{"formula": "K2WCl6", "sg": "#225", "xc": "DFT-PBEsol", "density of electronic states g(E) within roughly 0.2 eV on either side of the Fermi level [states/eV per atom]": 1.041}
{"formula": "Nb2S3Se", "sg": "#156", "xc": "MS2", "density of electronic states g(E) within roughly 0.2 eV on either side of the Fermi level [states/eV per atom]": 0.860}
{"formula": "VSnSe4", "sg": "P-3m1", "case": "-1.5% uniaxial strain along [11-20]", "xc": "DFT (LDA)", "density of electronic states g(E) within roughly 0.2 eV on either side of the Fermi level [states/eV per atom]": 0.436, "spin polarization near E_F [%]": 65.40, "highest spin moment of any atom [μB]": 1.516}
{"formula": "WCr3N4", "sg": "#187", "case": "-0.8% biaxial strain in the (11-20) plane", "xc": "DFT-PBE", "remark": "doubtful", "density of electronic states g(E) within roughly 0.2 eV on either side of the Fermi level [states/eV per atom]": 0.670, "E(ε) − E(0) [meV atom⁻¹]": 2.836, "average of the two in-plane principal stresses (tension taken as positive) [GPa]": -6.355}
{"formula": "Ni2GeNb", "sg": "#59", "xc": "DFT-PBEsol", "density of electronic states g(E) within roughly 0.2 eV on either side of the Fermi level [states/eV per atom]": 0.893}
{"formula": "Sn2NbSe3Te3", "sg": "#156", "xc": "r²SCAN+rVV10", "density of electronic states g(E) within roughly 0.2 eV on either side of the Fermi level [states/eV per atom]": 0.550}
{"formula": "Ba2Ti2Se3Te3", "sg": "P-6m2", "xc": "DFT-PBE", "density of electronic states g(E) within roughly 0.2 eV on either side of the Fermi level [states/eV per atom]": 0.424}
{"formula": "NbTiN2", "sg": "#160", "measured": "Ti0.5Nb0.5N (alloy, Fm-3m): plasma energy 8.57 eV (film, ellipsometry)", "xc": "DFT-PBEsol", "density of electronic states g(E) within roughly 0.2 eV on either side of the Fermi level [states/eV per atom]": 0.550, "average electron speed at the Fermi level [10⁵ m/s]": 4.106, "direction-averaged ω_p [eV]": 4.872, "ħω_p,ab [eV]": 4.941, "bulk resistivity × MFP, directional mean [10⁻¹⁶ Ω m²]": 9.812, "in-plane ρλ product [10⁻¹⁶ Ω m²]": 9.194}
{"formula": "TiW3", "sg": "#10", "case": "-1.5% uniaxial strain along [001]", "xc": "DFT (LDA)", "density of electronic states g(E) within roughly 0.2 eV on either side of the Fermi level [states/eV per atom]": 0.819, "E(ε) − E(0) [meV atom⁻¹]": 2.954, "uniaxial normal stress (compression negative) [GPa]": -4.260}
{"formula": "La2AgInSb4", "sg": "#115", "case": "at 6 GPa", "xc": "revPBE", "density of electronic states g(E) within roughly 0.2 eV on either side of the Fermi level [states/eV per atom]": 0.467}
{"formula": "WReS4", "case": "two-dimensional structure, -1% uniaxial strain in its plane, at right angles to a shortest lattice vector", "xc": "PBE+rVV10L", "density of electronic states g(E) within roughly 0.2 eV on either side of the Fermi level [states/eV per atom]": 0.474}
{"formula": "YRu3Si2", "sg": "#191", "case": "-1.5% biaxial strain in the (11-20) plane", "xc": "revTPSS", "density of electronic states g(E) within roughly 0.2 eV on either side of the Fermi level [states/eV per atom]": 0.860}
{"formula": "half-Heusler IrMnSb", "xc": "rSCAN", "density of electronic states g(E) within roughly 0.2 eV on either side of the Fermi level [states/eV per atom]": 0.488, "average electron speed at the Fermi level [10⁵ m/s]": 5.211, "spin polarization near E_F [%]": 24.97, "highest spin moment of any atom [μB]": 3.585}
{"formula": "AlBP2", "sg": "#12", "xc": "rev-vdW-DF2", "density of electronic states g(E) within roughly 0.2 eV on either side of the Fermi level [states/eV per atom]": 0.051}
{"formula": "FeCo2Pt", "sg": "#25", "case": "+0.8% uniaxial strain along [010]", "xc": "DFT-PBEsol", "density of electronic states g(E) within roughly 0.2 eV on either side of the Fermi level [states/eV per atom]": 0.921, "spin polarization near E_F [%]": -57.53, "highest spin moment of any atom [μB]": 2.706, "E(ε) − E(0) [meV atom⁻¹]": 0.785, "uniaxial normal stress (compression negative) [GPa]": 2.684}
{"formula": "VTaO4", "sg": "#65", "xc": "DFT (LDA)", "density of electronic states g(E) within roughly 0.2 eV on either side of the Fermi level [states/eV per atom]": 0.609, "spin polarization near E_F [%]": 89.75, "highest spin moment of any atom [μB]": 1.560}
{"formula": "FePdCo2", "sg": "I4/mmm", "case": "on the lattice of FePdPt2", "xc": "DFT-PBEsol", "density of electronic states g(E) within roughly 0.2 eV on either side of the Fermi level [states/eV per atom]": 1.235, "average electron speed at the Fermi level [10⁵ m/s]": 2.758, "spin polarization near E_F [%]": -74.42, "highest spin moment of any atom [μB]": 2.949}
{"formula": "La2RuScO6", "sg": "#225", "xc": "DFT (LDA)", "density of electronic states g(E) within roughly 0.2 eV on either side of the Fermi level [states/eV per atom]": 0.435, "spin polarization near E_F [%]": -10.50, "highest spin moment of any atom [μB]": 0.240}
{"formula": "HfRu5", "sg": "F-43m", "xc": "DFT-PBE", "density of electronic states g(E) within roughly 0.2 eV on either side of the Fermi level [states/eV per atom]": 1.755}
{"formula": "Ru2Ni2Cu", "sg": "#12", "case": "-1.6% biaxial strain in the (100) plane", "xc": "DFT-PBEsol", "density of electronic states g(E) within roughly 0.2 eV on either side of the Fermi level [states/eV per atom]": 1.126, "E(ε) − E(0) [meV atom⁻¹]": 8.139, "average of the two in-plane principal stresses (tension taken as positive) [GPa]": -6.967}
{"formula": "moncheite (PtTe2)", "xc": "DFT (LDA)", "density of electronic states g(E) within roughly 0.2 eV on either side of the Fermi level [states/eV per atom]": 0.438}
{"formula": "Li2NiAlO4", "sg": "#12", "xc": "DFT-PBE", "density of electronic states g(E) within roughly 0.2 eV on either side of the Fermi level [states/eV per atom]": 0.247, "spin polarization near E_F [%]": 99.99, "highest spin moment of any atom [μB]": 0.774}
{"formula": "NiFe", "sg": "#166", "measured": "Fe0.5Ni0.5 (alloy, Fm-3m): ordered moment 2.54 μB (single crystal, for Fe, 300 K, disordered, neutron scattering)", "xc": "DFT-PBE", "density of electronic states g(E) within roughly 0.2 eV on either side of the Fermi level [states/eV per atom]": 0.905, "average electron speed at the Fermi level [10⁵ m/s]": 3.491, "spin polarization near E_F [%]": -60.99, "highest spin moment of any atom [μB]": 2.528}
{"formula": "InPtZn", "sg": "#74", "case": "-1.2% uniaxial strain along [001]", "xc": "LDA (VWN)", "density of electronic states g(E) within roughly 0.2 eV on either side of the Fermi level [states/eV per atom]": 0.332}
{"formula": "PdAu3Sn", "sg": "#156", "xc": "DFT-PBE", "density of electronic states g(E) within roughly 0.2 eV on either side of the Fermi level [states/eV per atom]": 0.424}
{"formula": "AgIn2", "sg": "R3m", "xc": "DFT (LDA)", "density of electronic states g(E) within roughly 0.2 eV on either side of the Fermi level [states/eV per atom]": 0.360}
{"formula": "RhCo", "sg": "#166", "xc": "PW91", "density of electronic states g(E) within roughly 0.2 eV on either side of the Fermi level [states/eV per atom]": 1.460, "average electron speed at the Fermi level [10⁵ m/s]": 3.645, "spin polarization near E_F [%]": -23.71, "highest spin moment of any atom [μB]": 1.773}
{"formula": "fcc Ag", "measured": "shear modulus 29 GPa (polycrystal, cast block, average over directions, torsion), Young's modulus 82.7 GPa (293 K, isotropic aggregate), C11 124 GPa (A1, single crystal, 298 K, adiabatic), C12 93.7 GPa (single crystal, 298 K)", "xc": "rSCAN", "density of electronic states g(E) within roughly 0.2 eV on either side of the Fermi level [states/eV per atom]": 0.257, "average electron speed at the Fermi level [10⁵ m/s]": 14.72, "Voigt–Reuss–Hill shear modulus [GPa]": 30.86, "Young's modulus (Voigt–Reuss–Hill average) [GPa]": 84.37, "elastic stiffness constant C11 [GPa]": 127.6, "elastic stiffness constant C12 [GPa]": 94.91}
{"formula": "GaSbP2", "sg": "#156", "xc": "DFT-r2SCAN", "density of electronic states g(E) within roughly 0.2 eV on either side of the Fermi level [states/eV per atom]": 0.354}
{"formula": "B19 TiPd", "xc": "DFT (LDA)", "density of electronic states g(E) within roughly 0.2 eV on either side of the Fermi level [states/eV per atom]": 1.230, "average electron speed at the Fermi level [10⁵ m/s]": 2.802}
{"formula": "NiCu3Al4", "sg": "#123", "case": "+1.5% biaxial strain in the (110) plane", "xc": "DFT-PBEsol", "density of electronic states g(E) within roughly 0.2 eV on either side of the Fermi level [states/eV per atom]": 0.248, "E(ε) − E(0) [meV atom⁻¹]": 4.350, "average of the two in-plane principal stresses (tension taken as positive) [GPa]": 3.725}
{"formula": "HfVN2", "sg": "P-6m2", "case": "on the lattice of HfTaN2", "xc": "TPSS", "density of electronic states g(E) within roughly 0.2 eV on either side of the Fermi level [states/eV per atom]": 0.483, "average electron speed at the Fermi level [10⁵ m/s]": 2.878}